Compound & Symmetry & Case & experimental value & Functional & Remark & Result \\
\hline
AuCu₄In₃ & P6̄m2 & at 5 gigapascals & - & SevenNet-l3i5 (machine-learned potential) & - & volume per atom 16.9 Å³/atom \\
TaVCo₄ & F4̄3m & -3.6% strain applied along the [001] axis & - & GGA-PBEsol & doubtful & strain energy Es 13.85 meV per atom \\
NbSi₃C₂Ge₂ & Amm2 & at 10 gigapascals & - & GGA-PBEsol & - & volume per atom 14.6 Å³/atom \\
Ru₄CSi₃ & R3 & - & - & r²SCAN & - & ρ 8.273 g/cm^3; avg. NN distance rNN 2.199 Å; a-axis length 6.744 Å; c lattice constant 7.652 Å; C-site bond length averaged over the 13 nearest neighbours 2.692 Å \\
GaAlO3 & R-3 & +2.4% biaxial strain in the (10-10) plane, other dimensions held & GaAlO3 (alloy, R-3c): band gap 6.45 eV (film, XPS energy-loss onset) & GGA-PBEsol & - & computed band gap 3.01 eV \\
CaF2-type PtAl₂ & - & - & volume 17.20 Å³/atom (diffraction) & optB88-vdW & - & volume per atom 17.5 Å³/atom \\
AlGa₂As₃ & P3m1 & - & - & HSE06@PBE & - & computed band gap 1.53 eV \\
GeO₂ & Ima2 & - & GeO2 (P42/mnm): volume 9.26 Å³/atom (diffraction) & DFT-LDA & - & volume per atom 18.4 Å³/atom \\